DFT results

- Hf₂MoCu [P4/mmm, tetragonal]: DFT-PBEsol (remark: without LO-TO splitting) highest zone-center phonon frequency 197 cm-1
- ordered CdS₀.₂₅Se₀.₅Te₀.₂₅ [P4̄m2, tetragonal], at 4 GPa: hybrid DFT (HSE06) computed smallest direct gap 1.520 eV
- MgCd₄ZnSe₆ [P3m1, trigonal]: N12-SX computed smallest direct gap 1.853 eV
- Sn₅GeSi₃C [Cm, monoclinic], at 1 GPa: DFT (r2SCAN) density of states within about 0.2 eV of the Fermi level 0.047 states/eV per atom
- fluorite-type AuIn₂: DFT-PBEsol bulk modulus 69 GPa
- LaAg₄Zn₂ [I4/mmm, tetragonal]: PET-OMat-S (machine-learned potential) bulk modulus 79 GPa
- HfPt₂ [Cmcm, orthorhombic]: DFT (r2SCAN) density of states within about 0.2 eV of the Fermi level 0.539 states/eV per atom, Drude plasma energy (mean over directions) 4.387 eV, resistivity times mean free path, ρλ (mean over directions) 13.57 10⁻¹⁶ Ω m²
- Ti₂MoZr₆N₃ [C2/m, monoclinic]: DFT-PBEsol volume 16.4 Å³/atom
- BaAu [R3̄m, rhombohedral]: PET-OMat-S (machine-learned potential) volume 41.5 Å³/atom; vs measured: BaAu (Pnma): volume = 32.83 Å³/atom (diffraction)
- BaCdCu₂Zn [I4̄m2, tetragonal]: SevenNet-l3i5 (machine-learned potential) formation energy -0.08 eV/atom
- MoAl₃Cu₂ [P4/mmm, tetragonal]: PET-MAD-S 1.6 (machine-learned potential) bulk modulus 138 GPa
- ordered Cd₀.₈Mg₀.₂Se₀.₄Te₀.₆ [R3m, rhombohedral]: DFT-PBEsol formation energy -0.54 eV/atom
- InAl₅P₆ [R3, rhombohedral]: HSE06+BSE refractive index at 589 nm with excitons 3.156
- Pt₃SO₅ [R3, rhombohedral]: DFT (LDA) (remark: doubtful: it includes the strain energy of another functional's geometry) energy of mixing from PtO2 and PtS2 in the P-3m1 structure 35.38 meV/atom
- KGeO₆I [P312, trigonal], -1.2% uniaxial strain along [1-100]: DFT-PBEsol energy relative to the unstrained cell 0.965 meV/atom, uniaxial stress, positive in tension -1.735 GPa
- VTaGe₄ [C2/m, monoclinic]: DFT (r2SCAN) (remark: without LO-TO splitting) highest zone-center phonon frequency 252 cm-1